Formula	Symmetry	Case	Theory	Remark	Result	lab value
3R-indium(II) selenide	-	-	HSEsol	-	calculated band-gap energy 0.9 eV	band gap = 1.29 eV (γ)
VOCl (vanadium oxymonochloride)	-	2D sheet, +1% biaxial strain in its plane	DFT-r2SCAN	-	average nearest-neighbor distance ⟨d_NN⟩ 2.112 Å; distance between the outermost atomic planes 5.180 Å; shortest V–neighbor distance in the first coordination shell 1.978 Å; maximum distance from V to its first-shell neighbors 2.381 Å	-
monoclinic Ga₂Al₂Sb₃As	Pm, monoclinic	-	HSE06@PBE	-	calculated band-gap energy 0.8 eV	-
Rb2PbO3	Cmcm	+1.6% uniaxial strain along [100]	DFT-PBEsol	-	maximum distance from Pb to its first-shell neighbors 2.194 Å; average transverse strain -0.314 %	-
trigonal Sb₂AlAs₃	P3m1, trigonal	on the lattice of In2AlAs3	PBE+D3(BJ)	-	calculated band-gap energy 0.0 eV	-
rhombohedral Mg₂Zn₃O₅	R3m, rhombohedral	-0.75% biaxial strain in the (11-20) plane	PET-MAD-S 1.6 (machine-learned potential)	-	cell volume per atom 12 Å3/atom	-
VNbC2	P-6m2	-1% biaxial strain in the (0001) plane	DFT-PBEsol	-	lowest zone-centre optic mode frequency (negative when imaginary) 209.8 cm^-1	-
NbWS2Se2	-	sheet, +1.5% biaxial strain in its plane	DFT (LDA)	-	N(E) within ~0.2 eV of E_F 0.487 states/eV per atom	-
Ti2CH	R-3m	on the lattice of Hf2CH	DFT-r2SCAN	-	N(E) within ~0.2 eV of E_F 0.583 states/eV per atom; average Fermi velocity 3.201 10⁵ m/s	-
orthorhombic Ti₂SiGe	Pmmm, orthorhombic	+0.75% biaxial strain in the (001) plane	DFT-PBE	doubtful	E(ε) − E(0) 1.013 meV per atom	-
SnAl2HfO6	P4/mmm	at 4 GPa	HSE06@PBE	-	calculated E_g (direct) 3.171 eV	-
rhombohedral TaNbC₂	R3̄m, rhombohedral	-	DFT-PBE	-	N(E) within ~0.4 eV of E_F 0.339 states/eV per atom	-
trigonal tellurium	-	-	optB88-vdW	doubtful: the gap is so narrow that the bands may be crossed or inverted	calculated E_g (direct) 0.125 eV	band gap = 0.32 eV (trigonal, quoted from earlier literature)
trigonal Al₂AsSb	P3m1, trigonal	-2% biaxial strain in the (0001) plane	DFT-PBEsol	-	strain along the (0001) plane normal 1.015 %	-
tetragonal Li₂MgTa₂O₇	I4/mmm, tetragonal	-	DFT-PBEsol	-	calculated band-gap energy 2.1 eV	-
hexagonal SiSn	P6₃mc, hexagonal	-	GFN1-xTB (tight binding)	-	cell volume per atom 27 Å3/atom	-
SnSi5C3Ge3	P3m1	-1% uniaxial strain along [0001]	WC	-	N(E) within ~0.4 eV of E_F 0.121 states/eV per atom	-
orthorhombic GeSiO₄	Cmmm, orthorhombic	+0.75% biaxial strain in the (001) plane	rigid-ion Morse (force field)	-	E(ε) − E(0) 1.414 meV per atom; avg. in-plane stress (+ = tension) 3.351 GPa	-
Ti2HfO5	Cm	+1.2% biaxial strain in the (001) plane	DFT-r2SCAN	-	cell volume per atom 12 Å3/atom	-
cubic Ca₂PbZrO₆	Fm3̄m, cubic	-	DFT-PBEsol	doubtful	directionally averaged hole effective mass (harmonic mean) 1.275 m_0	-
ZrTa2	I4/mmm	-3% uniaxial strain along [001]	EAM (force field)	-	cell volume per atom 19 Å3/atom	-
monoclinic Y₂Sc₄InN₇	Cm, monoclinic	-	mBJ	-	conduction-band effective mass 0.41 m_0	-
tetragonal Bi₂ScAlO₆	P4/mmm, tetragonal	-	DFT-PBEsol	-	calculated band-gap energy 0.9 eV	-
orthorhombic TiO₂ (titanium(IV) oxide)	Pca2₁, orthorhombic	at 6 GPa	Buckingham (force field)	-	enthalpy difference with respect to the cubic fluorite structure -154.7 meV per atom	-